formula & space group & case & theory & remark & result & observed \\
\hline
La$_{3}$Au$_{3}$Al$_{4}$Ga$_{2}$ & #8 & - & GGA-PBEsol & - & mean atomic volume 21.8 Å³ per atom & - \\
Mo$_{3}$Si$_{4}$C$_{7}$ & #160 & - & SevenNet-l3i5 (machine-learned potential) & - & softest optical mode frequency at q = 0 (negative if unstable) 10.92 1/cm & - \\
TaMoCo$_{5}$Cu & #123 & - & GGA-PBEsol & - & v$_{t}$ (polycrystal) 3.441 km s⁻¹; elastic Debye temperature θ$_{D}$ 505.6 K & - \\
BaSiF$_{6}$ & #225 & - & HSE & - & CBM effective mass 0.63 mₑ & - \\
Cd3ZnS3Te & P3m1 & -2% uniaxial strain along [11-20] & r²SCAN & - & E$_{strain}$ 1.733 meV/atom; tension-positive uniaxial stress -1.006 GPa & - \\
Mg$_{6}$Si$_{2}$NF & #225 & (111) in-plane biaxial strain of +0.8% & HSE & - & E$_{strain}$ 0.992 meV/atom; direction-averaged in-plane stress σ$_{ip}$ (positive for tension) 1.263 GPa & - \\
PtSSe & #156 & external pressure of 1.5 GPa & optB88-vdW & - & electronic density of states near the Fermi level (within about 0.4 eV) 0.229 states/eV per atom & - \\
Mo$_{4}$AlGeC$_{2}$ & #187 & lattice parameters set to Nb$_{4}$AlGeC$_{2}$ values & SCAN & - & calculated bandgap energy 0.00 eV & - \\
LaScAl2O6 & P-3m1 & +0.5% uniaxial strain along [11-20] & GGA-PBEsol & - & median optical transition energy 8.712 eV; E$_{strain}$ 0.097 meV/atom; tension-positive uniaxial stress 0.621 GPa & - \\
C$_{10}$H$_{6}$Cl$_{6}$N$_{2}$O$_{2}$ & #2 & - & r²SCAN+D3(BJ) & doubtful: it includes the strain energy of another functional's geometry & ΔE$_{f}$ -0.29 eV atom⁻¹ & - \\
p-chloranil (C$_{6}$Cl$_{4}$O$_{2}$) & - & - & r²SCAN+rVV10 & doubtful & m$_{h}$* (harmonic average over directions) 2.457 mₑ & - \\
FeMoSe$_{4}$ & #13 & - & PET-OMat-S (machine-learned potential) & - & mean atomic volume 18.5 Å³ per atom & - \\
SiGe5O12 & Cm & - & r²SCAN & - & calculated smallest valence-to-conduction band gap at the same k-point 4.269 eV & - \\
InAl$_{3}$P$_{4}$ & #38 & lattice parameters set to GaAl$_{3}$P$_{4}$ values & RS-DDH & - & calculated bandgap energy 1.92 eV & - \\
tetragonal CaTiO$_{3}$ perovskite & - & -0.75% strain applied along the [110] axis & AM05 & doubtful & m$_{h}$* (harmonic average over directions) 1.849 mₑ & - \\
mu-Nb$_{6}$Co$_{7}$ & #166 & external pressure of 10 GPa & r²SCAN & - & net magnetization 0.29 μB/atom & - \\
CsRbHgTe & #93 & - & TM & - & calculated bandgap energy 1.94 eV & - \\
MnIrCoGe & #216 & - & HSE12s & - & mean atomic volume 13.6 Å³ per atom & - \\
AgCd$_{2}$InSe$_{4}$ & #8 & - & LAK & - & calculated bandgap energy 0.46 eV & - \\
Rb$_{4}$Te$_{3}$Se & #6 & lattice parameters set to Cs$_{4}$Te$_{3}$Se values & HSE & - & calculated bandgap energy 1.63 eV & - \\
Ga$_{2}$AlB$_{3}$N$_{6}$ & #189 & - & PET-OMat-S+D3(BJ) (machine-learned potential) & - & mean atomic volume 12.8 Å³ per atom & - \\
CsSn$_{4}$Bi$_{3}$ & #123 & - & optB86b-vdW & doubtful & electronic density of states near the Fermi level (within about 0.2 eV) 0.479 states/eV per atom & - \\
β-ZrSi & Cmcm & +2.25% uniaxial strain along [100] & r²SCAN & - & mean atomic volume 17.8 Å³ per atom & unstrained ZrSi (Cmcm): volume = 17.49 Å³/atom (diffraction) \\
WPtNi$_{2}$Al$_{4}$ & #160 & +2.25% strain applied along the [11-20] axis & r²SCAN+rVV10 & - & mean atomic volume 13.3 Å³ per atom & - \\